Simulation summary

* zinc silicate (I-42m, #121), at p = 6 GPa: rigid-ion Morse (force field) volume 11.8 Å³/atom; vs measured: Zn2SiO4 (R-3) at ambient pressure: volume = 12.52 Å³/atom (diffraction)
* Rh2ZnIn (P4/mmm), -2% biaxial strain in the (110) plane: r2SCAN lattice parameter a 3.100 Å, lattice parameter c 6.032 Å, crystal density 11.07 g/cc, mean nearest-neighbor separation 2.602 Å, minimum first-shell coordination distance d_min of In 2.683 Å, maximum first-shell bond length around indium 3.100 Å
* LiBaGaBi2 (I-4m2, #119): HSE06 D(E) averaged from about 0.2 eV below to about 0.2 eV above EF 0.052 states/eV per atom
* In4Sb3P (P-43m, #215): PET-OMAD-S (machine-learned potential) vL (polycrystal) 3.642 km s⁻¹, vt (polycrystal) 1.886 km s⁻¹, ΘD (elastic) 197.8 K
* cubic zinc selenide: PBE0-1/3 calculated band gap 3.69 eV; vs measured: band gap = 2.7 eV (zincblende, 298 K)
* Ga3AlN2As2 (Pmm2, #25): r2SCAN calculated band gap 0.00 eV
* LiSrRhF6 (P312, #149): PBEsol volume 13.8 Å³/atom
* Ba2Zn2SiSn (P-6m2, #187): HSE06 calculated band gap 0.00 eV
* Ca2Ag2SeTeF2 (P4mm, #99): PET-MAD-S 1.6 (machine-learned potential) formation energy from the elements -2.15 eV/atom
* BaRuAs (P4/nmm, #129), -1% isotropic strain within the (001) plane: LDA+SOC calculated band gap 0.00 eV
* Hf2PtSe3Te3 (Cm), -3% uniaxial strain along [010]: vdW-DF-C09 (remark: doubtful: the gap is so narrow that the bands may be crossed or inverted) calculated smallest valence-to-conduction band gap at the same k-point 0.234 eV
* BaSI (Immm): r2SCAN (remark: doubtful) hole effective mass (harmonic mean over directions) 3.696 m_e
* ZrSiC2 (P3m1, #156), at p = 10 GPa: SOGGA11 lowest Γ-point phonon frequency excluding acoustic modes (imaginary reported as negative) 169.6 cm⁻¹
* Cs2InGaH4 (Amm2): LDA hole effective mass (harmonic mean over directions) 0.229 m_e
* HfTaB4 (Immm, #71): optB86b-vdW D(E) averaged from about 0.2 eV below to about 0.2 eV above EF 0.233 states/eV per atom
* TiMoGe2Si2 (Amm2, #38): r²SCAN+SOC volume 14.5 Å³/atom
* RbLiSnCl6 (P312), at 2 GPa: r²SCAN+D3(BJ) volume 26.5 Å³/atom
* Mg3CdZn4Se8 (P3m1, #156): PBEsol ΘD (elastic) 239.7 K
* Nb2MoAl9 (Fmmm, #69): HSE06 formation energy from the elements -0.45 eV/atom
* YHfAg4 (Cmmm, #65): PET-OMat-S (machine-learned potential) volume 20.2 Å³/atom
* ZrRhAs (F-43m, #216): HLE17 hole effective mass (harmonic mean over directions) 0.345 m_e
* MgScAu2 (P4/mmm, #123): SOGGA incompressibility 100 GPa
* SrRhF6 (R-3, #148), using the CaRhF6 cell parameters: N12 magnetization M 0.12 Bohr magnetons per atom
* Cr2Mn3Al (P4/mmm, #123), -1.5% isotropic strain within the (001) plane: PBEsol D(E) averaged from about 0.2 eV below to about 0.2 eV above EF 0.690 states/eV per atom, elastic strain energy 8.543 meV per atom, average in-plane normal stress (+ tensile, − compressive) -8.165 GPa